DFT results

hexagonal Al2CuPt (space group P-6m2, #187); DFT-PBEsol (remark: without LO-TO splitting); maximum zone-center phonon frequency (no LO-TO splitting): 343 1/cm
B2 InSb; DFT-PBEsol (remark: without LO-TO splitting); maximum zone-center phonon frequency (no LO-TO splitting): 86 1/cm [observed: InSb (zinc blende, F-43m): highest zone-centre phonon = 180 cm⁻¹ (Raman spectroscopy)]
tetragonal MgO2Zn (space group P4/mmm, #123), +0.8% isotropic strain within the (110) plane; DFT-PBEsol (remark: without LO-TO splitting); maximum zone-center phonon frequency (no LO-TO splitting): 483 1/cm
purple gold (AuAl2), +1.6% isotropic strain within the (110) plane; PET-OMat-S (machine-learned potential) (remark: without LO-TO splitting); maximum zone-center phonon frequency (no LO-TO splitting): 240 1/cm
trigonal palladium ditelluride (space group P-3m1, #164), +2.4% isotropic strain within the (0001) plane; PET-MAD-S 1.6 (machine-learned potential) (remark: without LO-TO splitting); maximum zone-center phonon frequency (no LO-TO splitting): 170 1/cm
B2 ruthenium aluminide (space group Pm-3m, #221), +0.8% isotropic strain within the (001) plane; DFT-PBEsol (remark: without LO-TO splitting); maximum zone-center phonon frequency (no LO-TO splitting): 317 1/cm
cubic magnesium silicide (space group Fm-3m, #225), -0.75% isotropic strain within the (001) plane; DFT-PBEsol (remark: without LO-TO splitting); maximum zone-center phonon frequency (no LO-TO splitting): 287 1/cm [observed: unstrained Mg2Si (Fm-3m): highest zone-centre phonon = 266.9 cm⁻¹ (300 K, infrared-active TO mode)]
L12 trinickel silicide, uniaxial strain ε = -0.8% along [111]; GFN1-xTB (tight binding) (remark: without LO-TO splitting); maximum zone-center phonon frequency (no LO-TO splitting): 161 1/cm
trigonal CdSeTeZn (space group P3m1, #156); DFT-PBEsol (remark: without LO-TO splitting); maximum zone-center phonon frequency (no LO-TO splitting): 184 1/cm
orthorhombic N2Ti2WZr (space group Amm2, #38); DFT-PBEsol (remark: without LO-TO splitting); maximum zone-center phonon frequency (no LO-TO splitting): 675 1/cm
TaHf2C3 (space group P-3m1); PET-OMat-S (machine-learned potential) (remark: without LO-TO splitting); maximum zone-center phonon frequency (no LO-TO splitting): 650 1/cm
tetragonal GeSiV (space group I4mm, #107); DFT-PBEsol (remark: without LO-TO splitting); maximum zone-center phonon frequency (no LO-TO splitting): 335 1/cm